tetragonal W₂ZrHfGe₂ (I4mm) by r2SCAN => V/N 17.6 A^3/atom
tetragonal RbN₃ (P4/mmm) by LDA => heat of formation -0.37 eV atom⁻¹; vs experimental value: RbN3 (I4/mcm): formation enthalpy = -0.29 kJ/mol
rhombohedral ordered Mg₀.₅Hg₀.₅Te (R3m) by r2SCAN => V/N 34.6 A^3/atom
In6PBi4Sb (P3m1) by PBEsol => incompressibility 40 GPa
Ti3ZnO (P63/mmc) by r2SCAN => ρ 5.495 g/cc, mean NN distance 2.230 angstrom, cell parameter a 5.709 angstrom, c lattice constant 4.818 angstrom, ⟨d_NN⟩ (O site, 6-fold coordination) 2.074 angstrom
monoclinic Al₂Mo (P2/m), on the lattice of TiAl2 by LDA => electronic DOS in a window of about ±0.2 eV centered on the Fermi energy 0.758 states/eV per atom
orthorhombic CuCsO₂ (Cmcm) by DD-r2SCANH => theoretical minimum direct band gap 4.592 eV
trigonal PbMgSe₂ (P3̄m1) by HSE06 => V/N 25.0 A^3/atom
monoclinic Ca₂SrBaN₈ (P2) by SevenNet-l3i5 (machine-learned potential) => V/N 15.4 A^3/atom
tetragonal Co₂RuFeZr₂Sc₂ (I4mm) by r2SCAN (remark: without LO-TO splitting) => maximum zone-center phonon frequency (no LO-TO splitting) 308 1/cm
MgHgZn2S4 (R3m) by PBEsol (remark: doubtful) => ε_s 10.4
AlVO4 (Cmcm) by r2SCAN+D3(BJ)-ATM => mean electronic dielectric constant ε_∞ 3.864, directionally averaged long-wavelength refractive index 1.966
SrLaIr4Ge4 (Cmmm) by vdW-DF-C09 => heat of formation -0.68 eV atom⁻¹
orthorhombic W₃TaTi₂ (Cmmm) by PBEsol => electronic DOS in a window of about ±0.2 eV centered on the Fermi energy 1.293 states/eV per atom, shear modulus (VRH average) 67.56 GPa, Hill-averaged Young's modulus 184.1 GPa, Poisson's ratio ν_H in the Hill approximation 0.362, polycrystalline longitudinal elastic wave velocity v_l 4.652 km s⁻¹, transverse elastic wave velocity in the polycrystal 2.163 km s⁻¹
tetragonal V₃Se₂ (I4/mmm) by HSEsol => electronic DOS in a window of about ±0.2 eV centered on the Fermi energy 0.379 states/eV per atom
HfTi2C2N (P3m1) by r2SCAN => heat of formation -1.37 eV atom⁻¹
tetragonal ZnCdTl₂F₆ (P4/mmm) by optB88-vdW (remark: doubtful) => reciprocal of the direction-averaged inverse hole effective mass 0.940 m₀
AuBiO4 (I-4) by HSE06 => V/N 16.4 A^3/atom
alpha-GaAgO₂, -3% uniaxial strain along [1-100] by HSE06 => theoretical energy gap 2.00 eV; vs experimental value: unstrained GaAgO2 (R-3m): optical gap = 2.4 eV (powder, optical onset)
monoclinic AlAgGeSe₂S₂ (C2) by r2SCAN+D3(BJ) (remark: doubtful: it includes the strain energy of another functional's geometry) => mixing enthalpy with respect to I4̄ AgAlGeSe₄ and I4̄ AgAlGeS₄ 3.082 meV per atom
orthorhombic HgCd₂Se₃ (Cmc2₁) by PBEsol (remark: without LO-TO splitting) => maximum zone-center phonon frequency (no LO-TO splitting) 191 1/cm
monoclinic Ir₃Rb₂CsS₆ (Cm), +1% biaxial strain in the (001) plane by PET-MAD-S 1.6+D3(BJ) (machine-learned potential) => frequency of the lowest Γ-point optical mode (negative values denote imaginary frequencies) 72.70 1/cm
tetragonal ZnPtSr₂N (P4/mmm) by PBEsol (remark: doubtful; without LO-TO splitting) => maximum zone-center phonon frequency (no LO-TO splitting) 786 1/cm
tetragonal Ga₅P₂AsSb₂ (I4̄m2) by r2SCAN => frequency of the lowest Γ-point optical mode (negative values denote imaginary frequencies) 50.05 1/cm